DFT results

laitakarite (Bi4Se3) (R-3m) by HSE06+D3(BJ) -> average volume per atom 29 Å^3/atom; vs experiment: volume = 30.08 Å³/atom (diffraction)